First-principles data

Task: estimate the GLLB-SC result for orthorhombic Ba2SrTi3O9 (barium strontium titanium oxide) [Cmmm] (at 4 GPa).
Answer: computed band-gap energy 3.84 eV

Q: What does HSE06@PBE give for WMoSe2Te2 [P-6m2]?
A: The computed band-gap energy is 1.16 eV.

Q: What does vdW-DF-cx give for monoclinic CoAgP4 (cobalt silver phosphide) [P2_1/c] (on the lattice of CoAgAs4)?
A: The computed band-gap energy is 0.00 eV.

Q: What does hybrid DFT (HSE06) give for hexagonal ordered Ge0.25Si0.75 [P-6m2]?
A: The computed band-gap energy is 0.94 eV.

Q: What does DFT (r2SCAN) give for WRhCd2 [Fm-3m] (on the lattice of MnRhCd2)?
A: The computed band-gap energy is 0.00 eV.

Q: What does GW (G₀W₀@PBEsol) give for rhombohedral ScTaPd2Si2 (scandium tantalum palladium silicide) [R3m]?
A: The computed band-gap energy is 0.86 eV.

Task: estimate the PBE0@PBE result for tetragonal Li5AgO2S [P4/mmm] (+1.5% uniaxial strain along [100], other dimensions held).
Answer: computed band-gap energy 4.25 eV

Task: estimate the DFT (r2SCAN) result for double perovskite Ba2AgO6I (at 9 GPa) (remark: doubtful: so small a gap may close between the k-points).
Answer: computed band-gap energy 0.05 eV

Q: What does HSE06@PBE give for trigonal GeSi5C6 [P3m1]?
A: The computed band-gap energy is 2.59 eV.

Q: What does DFT (LDA) give for Cu2ScGaO4 [P-3m1]?
A: The computed band-gap energy is 1.06 eV.

Q: What does MS2 give for Ni5CuSn6 [P-3m1]?
A: The computed band-gap energy is 0.00 eV.

Q: What does DFT (LDA) give for tetragonal CaCdF4 (calcium cadmium fluoride) [P4/mmm] (+0.8% biaxial strain in the (100) plane)?
A: The computed band-gap energy is 4.00 eV.

Q: What does HSE06@PBE give for α-CdSO4?
A: The computed band-gap energy is 4.90 eV.

Task: estimate the WC result for Ga2AlN3 [P3m1] (+0.8% biaxial strain in the (10-10) plane).
Answer: computed band-gap energy 2.30 eV
When Ga2AlN3 (alloy, P63mc) is measured, the band gap is 4.09 eV (film, photoluminescence peak).

Task: estimate the HSE06@PBE result for hexagonal LuGaO3 (lutetium gallium oxide) [P6_3/mmc].
Answer: computed band-gap energy 4.42 eV

Q: What does DFT (LDA) give for monoclinic Ag-Cu-Ni-Sn compound Ag4CuNiSn2 [Pm]?
A: The computed band-gap energy is 0.00 eV.

Q: What does DFT (r2SCAN) give for cubic Sr2CrGeO6 [Fm-3m]?
A: The computed band-gap energy is 0.00 eV.

Task: estimate the PBE+D4 result for rhombohedral ordered In0.5Al0.5O [R3m] (at 4.5 GPa).
Answer: computed band-gap energy 0.00 eV

Q: What does DFT-PBE give for monoclinic Mn-Fe-Co compound MnFeCo2 [P2/m] (+1% uniaxial strain along [100])?
A: The computed band-gap energy is 0.00 eV.

Q: What does DFT-PBE give for reidite (ZrSiO4) (-1% biaxial strain in the (001) plane)?
A: The computed band-gap energy is 4.24 eV.
In experiments on unstrained ZrSiO4 (phase not stated), the band gap is 6.5 eV.

Task: estimate the hybrid DFT (HSE06) result for hexagonal ScZn2Se3F [P-6m2].
Answer: computed band-gap energy 1.85 eV

Q: What does mBJ give for wurtzite InP (-1% biaxial strain in the (11-20) plane)?
A: The computed band-gap energy is 1.76 eV.
Experimentally, InP (P63mc) has a band gap of 1.42 eV (nanostructure, 300 K, photoluminescence).

Task: estimate the SCAN result for glaserite-type K1.5Na0.5CrO4.
Answer: computed band-gap energy 3.15 eV

Task: estimate the PBE0@PBE result for Cd5S4Se [Cm].
Answer: computed band-gap energy 2.44 eV